DFT results

formula; space group; system; functional; remark; result; measured
PtAgBi2O6; R3; neutral N interstitial, 30-atom cell; PBEsol; -; N(E) within ~0.4 eV of E_F 0.317 states/eV per atom; -
RuAgO4; No. 15; Co_Ru center, 1 of 4 replaced; BLYP; -; N(E) within ~0.4 eV of E_F 0.462 states/eV per atom; -
Ti2Ge(001) surface; No. 139; d_slab = 7.1 Å; LDA; doubtful: it includes the strain energy of another functional's geometry; surface energy σ 1.77 J m-2; -
Hf6GaBi2(10-10) surface; No. 189; d_slab = 13.1 Å; r2SCAN; -; surface energy σ 1.43 J m-2; -
MgAl11N8As4; No. 156; dopant pair: middle; PBEsol+D3(BJ); -; N(E) within ~0.4 eV of E_F 0.101 states/eV per atom; -
Ba4BiP; No. 123; neutral V_Bi center, supercell size: 24 atoms, reference: pure elements; r²SCAN+rVV10; -; formation energy 3.71 eV; -
1T-vanadium(IV) selenide; No. 164; -; r²SCAN+D3(BJ); -; "lattice parameter a 3.401 Å; lattice parameter c 6.077 Å"; a = 3.356, c = 6.15 Å (C6)
Y4CSeS2; No. 10; -; r²SCAN-L; doubtful: it includes the strain energy of another functional's geometry; formation enthalpy -1.79 eV per atom; -
SrPb2Te3; No. 164; -; MACE-MPA-0 (machine-learned potential); -; "elastic stiffness constant C44 30.15 GPa; VRH Poisson's ratio 0.264; polycrystalline longitudinal sound velocity 3.110 km s⁻¹; polycrystalline shear wave velocity 1.761 km s⁻¹; Θ_D (elastic) 175.8 K"; -
distrontium stannate; No. 55; neutral Sr_i center, supercell size: 28 atoms, reference: pure elements; r²SCAN+rVV10; doubtful: it includes the strain energy of another functional's geometry; formation energy 3.19 eV; -
Cd4Zn2Se5Te; No. 156; neutral Zn_Cd center (site 3 of 4), simulation box of 36 atoms; HSE06; -; "average outward breathing displacement of the defect's nearest neighbours -0.142 Å; largest atomic shift in the host crystal 0.204 Å"; -
Na2PtS2(100) surface; No. 36; d_slab = 3.6 Å; HISS; -; E_vac − E_VBM 4.79 eV; -
InAl3As3Sb; P3m1; (11-20) surface, 10.4 Å film; GAM; doubtful: it includes the strain energy of another functional's geometry; surface energy σ 0.39 J m-2; -
ScFe8Al3; P3m1; neutral Al vacancy (next to 4 Al and 12 Fe), 36-atom cell, from the pure elements; PET-OMat-S (machine-learned potential); -; formation energy 2.85 eV; -
Rb2TiBr4I2; C2/m; (110) surface, 12.4 Å film; SCAN+rVV10; doubtful: it includes the strain energy of another functional's geometry; surface energy σ 0.13 J m-2; -
GaSnTe; No. 166; two-dimensional crystal, layer count 2; r²SCAN+D3(BJ); -; vacuum work function 4.38 eV; -
Sr2RhNi3Sb4; No. 115; -; r2SCAN; -; "lattice parameter a 4.531 Å; lattice parameter c 10.24 Å"; -
Hf4TiCrC4; No. 12; neutral V_C center (next to 1 Cr, 3 Hf and 2 Ti), simulation box of 30 atoms; PBEsol; -; N(E) within ~0.4 eV of E_F 0.659 states/eV per atom; -
In6Al2N5P3; P1; Ge substituting for Al (next to 1 N), 1 in 4; LDA; doubtful: it includes the strain energy of another functional's geometry; substitution energy 1.81 eV; -
ordered Ga0.625Al0.375As0.25Sb0.75; No. 6; neutral V_Sb center (site 6 of 6), simulation box of 32 atoms; r2SCAN; -; "average outward breathing displacement of the defect's nearest neighbours -0.003 Å; largest atomic shift in the host crystal 0.563 Å"; -
Cs2RbAlCl6; No. 225; Ba_Rb center, 1 of 4 replaced; HSE06; -; "calculated largest eigenvalue gap in the neighborhood of the Fermi level 5.711 eV; calculated E_gap (HOMO-LUMO) 0.000 eV"; -
Ti4NiAl7; No. 71; neutral B_i center, simulation box of 36 atoms; HSE06; -; N(E) within ~0.4 eV of E_F 0.356 states/eV per atom; -
RhAuGa3; C2/m; (110) surface, 8.7 Å film; PBEsol; doubtful: the cells may differ in a second way, such as a distortion that only some of them made, so their differences needn't come from the stated change; surface energy σ 0.84 J m-2; -
Mo3VS2Se6; No. 6; -; r²SCAN+D3(BJ); -; "lattice parameter a 5.669 Å; b lattice parameter 3.269 Å; lattice parameter c 12.68 Å; density ρ 6.194 g/cm3; mean nearest-neighbour (NN) spacing 2.463 Å; conventional-cell β 90.03 degrees"; -
Ca4Zn2N2BiSb; No. 6; -; MS-B86bl; doubtful: it includes the strain energy of another functional's geometry; formation enthalpy -0.66 eV per atom; -
BaCaSn(001) surface; No. 62; d_slab = 4.8 Å; PBEsol+D3(BJ); -; E_vac − E_VBM 1.17 eV; -
Hf5Sb4; No. 87; -; MS1; doubtful: it includes the strain energy of another functional's geometry; formation enthalpy -0.44 eV per atom; -
MgPdF6; No. 148; -; r2SCAN; -; "lattice parameter a 4.953 Å; lattice parameter c 13.55 Å; density ρ 4.236 g/cm3; mean nearest-neighbour (NN) spacing 1.923 Å; smallest interatomic separation 1.914 Å"; a = 4.98 Å (powder), density 4.21 g/cm³ (LiSbF6 type, X-ray)
Al4CN2S; No. 121; -; r2SCAN; -; volume 12.6 Å³ per atom; -
K2MgGeSe4(001) surface; No. 121; d_slab = 10.0 Å; SCAN; -; E_vac − E_VBM 5.28 eV; -
Ca3Ir4Sn4(100) surface; No. 217; d_slab = 8.0 Å; SG4; -; N(E) within ~0.2 eV of E_F 0.722 states/eV per atom; -
YSc2Pd4In; No. 166; -; HSE06; -; N(E) within ~0.2 eV of E_F 0.413 states/eV per atom; -